## trigonal Ca2PdAu3In2 (P3m1), at 1 GPa
PBEsol+SOC results
computed E_g: 0.00 eV

## delafossite YCuO2 (R-3m)
HSE06 results
computed E_g: 3.93 eV
experiment: YCuO2 (phase not stated): optical gap 3.5 eV

## rhombohedral WAl5 (R32), -1% biaxial strain in the (10-10) plane
OFR2 results
computed E_g: 0.00 eV

## tetragonal Rb2LaReN4 (I-4), at 1 GPa
HSE12s results
computed E_g: 2.90 eV

## monoclinic In4AsP3S8Se8 (C2)
HSE06 results
computed E_g: 2.60 eV

## AgMnSi (P4/nmm)
HSE06 results
computed E_g: 0.00 eV

## Ti2CrRh (P4/mmm)
LDA results
computed E_g: 0.00 eV

## Zn2Si2P3Sb (C2)
LDA results
computed E_g: 0.83 eV

## beta-oxygen (R-3m)
HSE06+D3 results
remark: doubtful: the pseudopotential, basis or grid may have caused an error
computed E_g: 4.28 eV

## monoclinic Fe3Pt2Ni (C2/m), at 9 GPa
HSE12s results
computed E_g: 0.00 eV

## triclinic C8H14O4 (P1), -0.5% biaxial strain in the (010) plane
HSE06+D3(BJ) results
remark: doubtful: the cell may not be fully relaxed
computed E_g: 6.79 eV

## Ruddlesden–Popper Sr3Ti2O7 (I4/mmm), -4.5% biaxial strain in the (110) plane, other dimensions held
HSE06 results
computed E_g: 3.49 eV
experiment: unstrained Sr3Ti2O7 (layered perovskite, I4/mmm): band gap 3.2 eV

## La4Al2O (I4/mmm), on the lattice of La4Ga2O
r2SCAN results
computed E_g: 0.00 eV

## rhombohedral YCuO3 (R-3c), +1.6% biaxial strain in the (0001) plane, other dimensions held
HSE12s results
computed E_g: 0.00 eV

## hexagonal close-packed tungsten
vdW-DF2 results
computed E_g: 0.00 eV
experiment: W (Im-3m): band gap 0 eV (a metal, no gap)

## cubic Sr2HfPtO6 (Fm-3m)
WC results
computed E_g: 1.98 eV

## SrCa4Ag5 (P4/mmm), -0.5% biaxial strain in the (001) plane
r2SCAN+SOC results
computed E_g: 0.00 eV

## orthorhombic Hf3Ti2In3 (Immm), +3.6% shear strain between [001] and [100]
optB88-vdW results
computed E_g: 0.00 eV

## TaNbC2 (P-6m2)
optB88-vdW results
computed E_g: 0.00 eV

## TiSiC2 (P63mc), -1.5% uniaxial strain along [11-20]
HSE03 results
computed E_g: 1.65 eV

## Na2SrSe2 (P-3m1), -1% biaxial strain in the (11-20) plane
r2SCAN0 results
computed E_g: 4.37 eV

## rhombohedral hafnium diselenide (R-3m)
HSE06+D3(BJ) results
computed E_g: 1.18 eV
experiment: HfSe2 (CdI2 type, P-3m1): band gap 1.13 eV (indirect, optical absorption)

## HgPb3S3Se (Pmmm)
HSE03 results
computed E_g: 0.00 eV

## triclinic C20H24N4O10 (P-1)
GW (G₀W₀@r2SCAN) results
computed E_g: 4.26 eV